DFT results

1. CBr4 in C2/c, at 8 GPa: HSE06+D3 atomic volume 21.5 Å³ per atom
2. Cd2Be3S3Se2 in Imm2: PET-OMAD-S (machine-learned potential) atomic volume 19.0 Å³ per atom
3. rocksalt CdO: optB88-vdW atomic volume 13.2 Å³ per atom [observed: volume 12.94 Å³/atom (diffraction)]
4. Ag4Cl2IBr in Ama2: GFN1-xTB (tight binding) atomic volume 30.7 Å³ per atom
5. Ga3AlN3P in R3m, -0.5% biaxial strain in the (0001) plane: DFT (r2SCAN) atomic volume 13.1 Å³ per atom
6. Ti2AuAg in I4/mmm: EAM (force field) atomic volume 17.8 Å³ per atom
7. Ga4N2PAs in P3m1, P3m1 order with 30% unlike pairs: DFT (PBEsol) atomic volume 16.0 Å³ per atom
8. YbFe2O4 in R-3m: rev-vdW-DF2 atomic volume 12.0 Å³ per atom [observed: volume 12.33 Å³/atom (diffraction)]
9. SrNbPS2 in P4/mmm: MS-PBEl atomic volume 23.1 Å³ per atom
10. C6H6S6 in P2_1/c, at 1.5 GPa: HSE06+D3 atomic volume 12.6 Å³ per atom [observed: C6H6S6 (P21/c) at ambient pressure: volume 13.81 Å³/atom (293 K, diffraction)]
11. MgSc4Ag2Zn in R-3m: optB86b-vdW atomic volume 20.0 Å³ per atom
12. Cd4S2SeTe in I-42m: PET-MAD-S 1.6+D3(BJ) (machine-learned potential) atomic volume 28.0 Å³ per atom
13. HfNi2Ru4Zn in Amm2, -0.75% biaxial strain in the (001) plane: DFT (PBEsol) atomic volume 13.4 Å³ per atom
14. TiC in P6_3/mmc: MEAM (force field) atomic volume 11.1 Å³ per atom [observed: TiC (Fm-3m): volume 10.13 Å³/atom (diffraction)]
15. CoPdO3 in R3c: PET-OMAD-S (machine-learned potential) atomic volume 9.7 Å³ per atom
16. Pd5S5O3 in Cm: DFT (r2SCAN) atomic volume 16.5 Å³ per atom